Calculated properties

- trigonal Te (space group P3₂21), +1.6% [11̄00] uniaxial strain, lateral dimensions fixed: revPBE (remark: doubtful: the differences between the cells may be largely numerical noise or rounding) min. optical phonon freq. at Γ (imag. as negative) 83.12 cm⁻¹
- strontium titanium ruthenium oxide (Sr₂TiRuO₆) (space group P4/mmm), (001)-plane biaxial strain: +3%: r2SCAN density of electronic states g(E) within roughly 0.2 eV on either side of the Fermi level 0.330 states/eV per atom
- Ir-Al compound IrAl (space group P6₃/mmc): PET-OMat-S (machine-learned potential) average volume per atom 16.0 Å³/atom
- Ba-Ag-Bi compound BaAgBi (space group P6₃/mmc): MACE-MPA-0 (machine-learned potential) elastic modulus C44 19.26 GPa, ν (Hill average) 0.227, longitudinal sound speed in the polycrystalline material 2.723 km s⁻¹, polycrystalline shear wave velocity 1.619 km s⁻¹, Debye temperature from elastic wave velocities 165.3 K; vs observed: Debye temperature 173 K (single crystal, calorimetric, low-temperature Cp/T fit with T^3 and T^5 terms)
- GeIrNi₃Si₃ (space group Pm): PBE density of electronic states g(E) within roughly 0.2 eV on either side of the Fermi level 0.290 states/eV per atom
- Ge₄N₈PbSi (space group C2/m): rev-vdW-DF2 E_form 0.08 eV per atom
- GeO₆SnZn₂ (space group R3), (0001)-plane biaxial strain: -1.5%: rigid-ion Morse (force field) E_strained − E_unstrained 5.921 meV per atom, avg. in-plane stress (+ = tension) -6.284 GPa
- Al₃As₂P (space group P3m1): PBE+D3(BJ) theoretical E_g (direct) 2.248 eV
- Hg₄S₇SeZn₄ (space group P3m1), -4.5% uniaxial strain parallel to [0001]: r2SCAN+D4 theoretical bandgap energy 0.62 eV
- GeNi₂Pd₂Si₃ (space group Pm): PET-OMat-S (machine-learned potential) average volume per atom 14.0 Å³/atom
- potassium lanthanum tin oxide (KLaSn₂O₆) (space group P4/mmm), (001)-plane biaxial strain: +1%: SevenNet-l3i5 (machine-learned potential) average volume per atom 14.0 Å³/atom
- silver copper bromide (AgCuBr₂) (space group P3m1): PBE m_e* 0.14 m0
- SSb₂Te₂, nanosheet, biaxial in-plane strain ε = +1.5%: HSE06@PBE (remark: doubtful: the k-points may have missed a band edge, or a crossing of bands) EA 4.73 eV
- As₃In₆N₂Sb (space group P3m1), -3% uniaxial strain parallel to [112̄0]: LAK theoretical bandgap energy 0.00 eV
- Ni4SiGe3 (space group Pm), +2% biaxial strain in the (100) plane: PBEsol distance from germanium to the furthest atom in its first coordination sphere 2.820 Å, relative change in the (100) interplanar spacing -1.886 %
- Fe-Co compound Fe₅Co₂ (space group C2/m): MACE-MPA-0 (machine-learned potential) average volume per atom 11.8 Å³/atom
- CrNSiW (space group Pmm2): PBE average volume per atom 11.9 Å³/atom
- Mo3Zr2N5 (space group R-3m), on the lattice of Hf3Zr2N5: PBE density of electronic states g(E) within roughly 0.2 eV on either side of the Fermi level 0.548 states/eV per atom
- LaAgOSe (space group P3m1): PBEsol min. optical phonon freq. at Γ (imag. as negative) 45.44 cm⁻¹
- strontium tin hafnium oxide (SrSnHf₂O₆) (space group P4/mmm): PBE Hill-averaged shear modulus G_H 89.57 GPa, E_VRH 227.6 GPa, elastic modulus C11 329.5 GPa, elastic modulus C12 83.11 GPa, elastic modulus C13 82.22 GPa
- Zr2TiSe6, sheet: PBE EA 5.37 eV
- GeS (space group R3m): HSEsol theoretical bandgap energy 0.64 eV; vs observed: GeS (phase not stated): band gap 1.65 eV (direct)
- S₃SeZn₄ (space group P3m1): Stillinger-Weber (force field) average volume per atom 20.6 Å³/atom
- Ag-Cu-Sn compound Ag₅CuSn₂ (space group Pmm2), -4.5% uniaxial strain parallel to [100]: PBEsol density of electronic states g(E) within roughly 0.2 eV on either side of the Fermi level 0.283 states/eV per atom, tension-positive uniaxial stress -3.108 GPa